Calculated properties

Measurements on Fe (Im-3m) find a volume of 11.77 Å³/atom (300 K, diffraction). Within TM, ε-elemental iron is found to have a volume of 9.9 Å3/atom.
Within SCAN, RaAg2SiS4 in I222 (remark: doubtful: it includes the strain energy of another functional's geometry) is found to have a ΔEf of -1.05 eV/atom.
MnIrCoPb in F-43m was studied in PET-OMat-S (machine-learned potential), where its lowest optical phonon frequency at Γ (imaginary shown as negative) equals 136.9 cm⁻¹.
Within rev-vdW-DF2, Zr2WReS8 in Pmm2 (applied [100]–[001] shear of +1.5%) is found to have a calculated bandgap energy of 0.00 eV.
Within TM, ZnIrF6 in R-3 is found to have a largest local magnetic moment (spin contribution) of 0.719 μ_B.
Within DFT (PBEsol), ScWMo4 in C2/m is found to have a volume of 15.9 Å3/atom.
Within DFT (PBEsol), ZrHfSiGe in Pmmm is found to have an average DOS within approximately ±0.2 eV of the Fermi level of 0.435 states/eV per atom and a ⟨vF⟩ of 4.184 10⁵ m/s.
C6H6N2OS2 in P2_1 was studied in r²SCAN+D3(BJ), where its calculated minimum direct band gap equals 1.962 eV.
VWMoMn in P-43m was studied in r2SCAN meta-GGA, where its volume equals 13.8 Å3/atom.
rubidium ferrate(VI) in Cmcm was studied in DFT (PBEsol), where its magnetization M equals 0.29 μB per atom.
Within DFT (PBEsol), CoCu3 in Pm-3m (spins up-up-down-down) is found to have a magnetization M of 0.00 μB per atom.
Within DFT (PBEsol), lithium tetrathioantimonate in I4/mmm (pressurized to 6 GPa) is found to have a calculated bandgap energy of 0.00 eV.
La2Ni3MnPb4 in P-4m2 was studied in HSE06 hybrid DFT (remark: not the ground state), where its volume equals 22.5 Å3/atom.
Experiment gives HgCl2 (Pnma) a = 12.776, b = 5.986, c = 4.333 Å (on the paper's own axes) and a density of 5.44 g/cm³ (293 to 298 K). corrosive sublimate in Pnma was studied in HSE06+D3, where its lattice parameter a equals 12.86 Å, its mass per unit volume equals 5.130 g/cm3, its average nearest-neighbour interatomic distance equals 2.293 Å, its shortest center-to-vertex distance in the Hg coordination polyhedron equals 2.292 Å and its maximum distance from Hg to its first-shell neighbors equals 2.296 Å.
MgZr4In5 in P4/mmm was studied in HSE06 hybrid DFT (remark: doubtful: it includes the strain energy of another functional's geometry), where its ΔEf equals -0.34 eV/atom.
Within HSE06 hybrid DFT, PbCd2ZnSe4 in Cm (under biaxial strain of -0.8% in the (010) plane) is found to have a lattice parameter a of 15.37 Å, a cell length b of 4.329 Å, a lattice constant c of 8.086 Å, a mass per unit volume of 5.830 g/cm3, an average nearest-neighbour interatomic distance of 2.587 Å and a shortest center-to-vertex distance in the Se coordination polyhedron of 2.443 Å.